| compound | space group | case | measured | functional | remark | result |
|---|---|---|---|---|---|---|
| SnS3 | P21/m | - | - | hybrid DFT (HSE06) | - | theoretical minimum vertical gap between the valence and conduction bands 0.89 eV |
| SrMnO₂ | Cmc2₁, No. 36 | - | - | hybrid DFT (HSE06) | - | theoretical minimum vertical gap between the valence and conduction bands 2.93 eV |
| KCuHfS3 | Cmcm | - | band gap = 1.7 eV (powder, diffuse reflectance), optical gap = 1.7 eV (roughly, at an unstated temperature, by diffuse reflectance, on a powder) | hybrid DFT (HSE06) | - | theoretical minimum vertical gap between the valence and conduction bands 1.68 eV; theoretical Eg (with SOC) 1.64 eV |
| GeTaO4 | Pnna | - | - | DFT (r2SCAN) | - | theoretical minimum vertical gap between the valence and conduction bands 2.79 eV |
| PbTiO₃ (PTO) | P2/c, No. 13 | - | - | DFT (r2SCAN) | - | theoretical minimum vertical gap between the valence and conduction bands 3.17 eV |
| WSeF₂ | Cmcm, No. 63 | - | - | r2SCAN+U+rVV10 | - | theoretical minimum vertical gap between the valence and conduction bands 0.59 eV |
| In₄C₄PH₁₂ClF₁₂ | F4̄3m, No. 216 | - | - | hybrid DFT (HSE06) | - | theoretical minimum vertical gap between the valence and conduction bands 0.57 eV; theoretical Eg (with SOC) 0.46 eV |
| LiBC₇ | Pnma, No. 62 | - | - | DFT (r2SCAN) | - | theoretical minimum vertical gap between the valence and conduction bands 0.35 eV |
| TmB13C | Ima2 | - | - | DFT (r2SCAN) | 4f levels left out | theoretical minimum vertical gap between the valence and conduction bands 0.81 eV |
| NaCaNb₃Te₃O₁₈ | P3̄m1, No. 164 | - | - | DFT (r2SCAN) | - | theoretical minimum vertical gap between the valence and conduction bands 1.84 eV |
| Mg3VO4 | P2/c | - | - | hybrid DFT (HSE06) | - | theoretical minimum vertical gap between the valence and conduction bands 3.28 eV |
| B₂O₃ (boron trioxide) | Cmc2₁, No. 36 | - | - | hybrid DFT (HSE06) | - | theoretical minimum vertical gap between the valence and conduction bands 10.03 eV |
| rock-salt barium selenide | Fm3̄m, No. 225 | spin-restricted | BaSe (NaCl structure, Fm-3m): smallest direct gap = 3.66 eV (2 K, at X) | DFT (r2SCAN) | - | theoretical minimum vertical gap between the valence and conduction bands 2.60 eV |
| anti-CdCl2-type caesium oxide | - | - | smallest direct gap = 2.2 eV (powder, 4.2 K, optical absorption) | hybrid DFT (HSE06) | - | theoretical minimum vertical gap between the valence and conduction bands 2.54 eV |
| Mg₂InRuO₆ | R3, No. 146 | - | - | hybrid DFT (HSE06) | - | theoretical minimum vertical gap between the valence and conduction bands 2.75 eV |
| GaSbSe | P3m1, No. 156 | - | - | r2SCAN+D4 | - | theoretical minimum vertical gap between the valence and conduction bands 0.05 eV |
| FePdSnGeS₄ | Pc, No. 7 | - | - | r2SCAN+rVV10 | - | theoretical minimum vertical gap between the valence and conduction bands 0.91 eV |
| Ag₂MgGeS₄ | Pc, No. 7 | - | - | hybrid DFT (HSE06) | - | theoretical minimum vertical gap between the valence and conduction bands 2.57 eV |
| LaMn₃AlN₄ | P4̄, No. 81 | - | - | DFT (r2SCAN) | - | theoretical minimum vertical gap between the valence and conduction bands 0.47 eV |
| Zr₂SiO₆ | P1̄, No. 2 | - | - | DFT (r2SCAN) | - | theoretical minimum vertical gap between the valence and conduction bands 4.21 eV |
| Zr₃N₄ (zirconium(IV) nitride) | Cmcm, No. 63 | - | Zr3N4 (cubic Th3P4 type, I-43d): band gap = 1.6 eV (direct; spectroscopy combined with theory, soft X-ray spectroscopy) | hybrid DFT (HSE06) | - | theoretical minimum vertical gap between the valence and conduction bands 0.94 eV |
| Zn₂Al₂O₅ | P4̄m2, No. 115 | - | - | DFT (r2SCAN) | - | theoretical minimum vertical gap between the valence and conduction bands 1.79 eV |
| SiO₂ (silica) | Ia3̄d, No. 230 | - | SiO2 (P42/mnm): optical gap = 8.75 eV (single crystal, 290 K, optical absorption threshold); SiO2 (amorphous, fused quartz fiber): density = 2.2 g/cm³ | r2SCAN0 | - | theoretical minimum vertical gap between the valence and conduction bands 8.75 eV; ρ_calc 2.33 g cm⁻³; energy above the convex hull of competing phases 12 meV per atom |
| BaZn₄O₅ | Pmn2₁, No. 31 | - | - | DFT (r2SCAN) | - | theoretical minimum vertical gap between the valence and conduction bands 1.69 eV |